PBEsol predicts that Mn2Ni2Au in P4/mbm has a volume of 12.7 Å³ per atom.
r²SCAN predicts that the Zr-Mo compound ZrMo7 in P4/mmm, no. 123 has a density of states within about 0.2 eV of the Fermi level of 0.501 states/eV per atom.
r²SCAN gives C20H8Cl4N2 in P21/c, no. 14 (under 3 GPa) a theoretical band gap of 0.33 eV.
MACE-MPA-0 (machine-learned potential) predicts that the Mo-Ir-Rh-Ni compound MoIrRh3Ni3 in P-4m2, no. 115 has a bulk modulus of 252 GPa.
BEEF-vdW predicts that Ni2Pd8Ga in C2/m has a density of states within about 0.4 eV of the Fermi level of 1.180 states/eV per atom, a spin polarisation near the Fermi level of -37.87 % and a largest spin moment on one atom of 0.806 μB.
HISS+SOC gives the Ta-Ru compound Ta5Ru in Cmmm, no. 65 (+4.5% shear deformation between [010] and [100]) a density of states within about 0.2 eV of the Fermi level of 0.587 states/eV per atom, an energy relative to the unstrained cell of 7.524 meV/atom and a shear stress of 3.305 GPa.
PBEsol gives the Mn-Pd-Pt-Ni compound MnPdPtNi in Pmmm, no. 47 a mean Fermi velocity of 3.142 10⁵ m/s and a largest spin moment on one atom of 3.489 μB.
PBEsol gives the Co-Al compound Co7Al in Fm-3m, no. 225 ((001) plane strained biaxially by +1.6%) a density of states within about 0.2 eV of the Fermi level of 1.358 states/eV per atom, a spin polarisation near the Fermi level of -64.96 %, a largest spin moment on one atom of 1.552 μB, an energy relative to the unstrained cell of 3.172 meV/atom and a mean in-plane stress, positive in tension of 2.804 GPa.
rSCAN predicts that the Ni-Cu compound NiCu in P3m1, no. 156 has a density of states within about 0.2 eV of the Fermi level of 0.955 states/eV per atom, a mean Fermi velocity of 3.081 10⁵ m/s, a spin polarisation near the Fermi level of -66.71 % and a largest spin moment on one atom of 0.665 μB.
PBEsol gives lithium silver chromium oxide (LiAgCrO4) in I-4, no. 82 (constrained to the LiAgMoO4 lattice) a mean distance to the nearest neighbour of 1.806 Å and a mean distance from the Cr site to its 4 nearest neighbours of 1.662 Å.
LDA predicts that C38H22 in P21/c, no. 14 (under 2 GPa) has a hole mass (harmonic mean over directions) of 2.332 m_e.
LDA predicts that Ge2H2Cl4 in P21/c (remark: doubtful: it includes the strain energy of another functional's geometry) has an energy of formation of -0.67 eV per atom.
LDA predicts that cadmium selenide (CdSe) in P63/mmc, no. 194 (NiAs-type before relaxation) has an elastic constant C33 of 130.5 GPa, an elastic constant C44 of 13.96 GPa, a Poisson's ratio (Hill average) of 0.394, a longitudinal speed of sound in a polycrystal of 3.802 km/s, a transverse speed of sound in a polycrystal of 1.591 km/s and an elastic Debye temperature of 190.3 K. In experiments on CdSe (P63mc), the Poisson's ratio is 0.37, the longitudinal speed of sound is 3.57 km/s (single crystal, low temperature, resonant Brillouin scattering), the transverse speed of sound is 1.622 km/s (polycrystal, 295 K, ultrasonic pulse-echo) and the Debye temperature is 180 K.
r²SCAN+rVV10 gives hafnium cobalt selenide (Hf6CoSe2) in P-62m, no. 189 (uniaxial strain ∥ [1-100]: +0.8%) a volume of 18.5 Å³ per atom.
LDA gives hafnium nickel antimonide (HfNi6Sb) in P4/mmm, no. 123 (remark: doubtful: it includes the strain energy of another functional's geometry) an energy of formation of -0.34 eV per atom.
PBEsol predicts that the La-Co-Sn compound La2Co2Sn in R-3m, no. 166 has a density of states within about 0.2 eV of the Fermi level of 1.066 states/eV per atom.
MACE-MPA-0 (machine-learned potential) predicts that cobalt palladium sulfide (CoPdS2) in P-6m2, no. 187 has a bulk modulus of 109 GPa.
r²SCAN gives the Sc-Rh-Au-Sn compound ScRhAuSn in I-4m2, no. 119 an energy of formation of -0.65 eV per atom.
LDA predicts that lead mercury selenide (PbHgSe2) in P4/mmm, no. 123 (remark: doubtful: it includes the strain energy of another functional's geometry) has an energy of formation of -0.28 eV per atom.
HSE06+D3 predicts that ordered Ga0.875Al0.125S in P3m1, no. 156 ((0001) plane strained biaxially by +2%) has a strain normal to the (0001) plane of -1.038 %.
PBEsol predicts that C4Ga8S2SeTe in Imm2, no. 44 has a density of 6.427 g/cm³, a mean distance to the nearest neighbour of 2.269 Å, a lattice constant a of 3.284 Å, a lattice constant b of 24.20 Å, a lattice constant c of 5.700 Å and a mean distance from the Ga site to its first shell of neighbours of 2.299 Å.
vdW-DF-cx predicts that the Sc-Hf-Pd compound Sc2HfPd in P4/mmm, no. 123 has a volume of 19.8 Å³ per atom.
vdW-DF2 predicts that silver oxide (Ag2O) in R-3m, no. 166 has a density of states within about 0.2 eV of the Fermi level of 0.780 states/eV per atom.
HSE06 gives yttrium lutetium copper carbide (YLu3Cu4C4) in Cmmm, no. 65 (remark: doubtful: it includes the strain energy of another functional's geometry) an energy relative to the I-42m order of 0.877 meV/atom.